Crystal & Symmetry & Method & Remark & Pugh's ductility index (B/G) & v$_l$ [km/s] & Transverse speed of sound [km/s] & Debye-averaged speed of sound [km/s] & Debye temperature θ$_D$ [K] & Minimum lattice contribution to the thermal conductivity [W/(m·K)] & experiment \\
\hline
tetragonal Ba$_2$Zn$_3$Al$_4$Sn & P$\bar{4}$m2 & DFT (r2SCAN) & metallic, and in good metals electrons carry most of the heat & 1.67 & 4.35 & 2.51 & 2.79 & 290 & 0.64 & - \\
monoclinic Ag$_2$P$_3$ & C2/m & DFT (r2SCAN) & - & 3.57 & 4.42 & 2.00 & 2.25 & 249 & 0.65 & - \\
rhombohedral ordered Hf$_{0.25}$Zr$_{0.75}$Mn$_2$ & R3m & DFT (r2SCAN) & metallic, and in good metals electrons carry most of the heat & 0.98 & 4.92 & 3.23 & 3.54 & 415 & 0.98 & - \\
tetragonal Ca$_2$LaSbN & P4/mmm & DFT (r2SCAN) & metallic, and in good metals electrons carry most of the heat & 1.50 & 5.13 & 3.05 & 3.37 & 348 & 0.75 & - \\
orthorhombic Ti$_4$C$_2$As & Cmcm & DFT (r2SCAN) & metallic, and in good metals electrons carry most of the heat & 1.58 & 8.07 & 4.72 & 5.24 & 666 & 1.8 & - \\
trigonal Sr$_3$MgTa$_2$O$_9$ & P$\bar{3}$m1 & DFT (r2SCAN) & - & 1.64 & 6.42 & 3.72 & 4.13 & 525 & 1.4 & - \\
monoclinic IrSi$_3$P$_3$ & P2$_1$ & DFT (r2SCAN) & - & 1.44 & 7.26 & 4.36 & 4.82 & 562 & 1.4 & - \\
orthorhombic SbF$_3$ & Pnma & r2SCAN+rVV10 & - & 1.69 & 2.86 & 1.64 & 1.83 & 219 & 0.56 & - \\
orthorhombic perovskite CaIrO$_3$ & - & DFT (r2SCAN) & - & 2.72 & 5.96 & 2.96 & 3.32 & 439 & 1.3 & CaIrO3 (Cmcm): Debye temperature 433 K (polycrystal, calorimetric, Cp/T against T^2 below 14 K) \\
triclinic C$_{23}$H$_{28}$NO$_3$P & P1 & r2SCAN+rVV10 & - & 2.47 & 3.73 & 1.91 & 2.14 & 307 & 0.97 & - \\
orthorhombic Co$_2$Ni & Pnma & DFT (r2SCAN) & metallic, and in good metals electrons carry most of the heat & 2.23 & 6.17 & 3.27 & 3.65 & 494 & 1.5 & - \\
tetragonal MgAg$_2$Au$_5$ & I4/mmm & DFT (r2SCAN) & metallic, and in good metals electrons carry most of the heat & 4.15 & 3.38 & 1.44 & 1.63 & 188 & 0.52 & - \\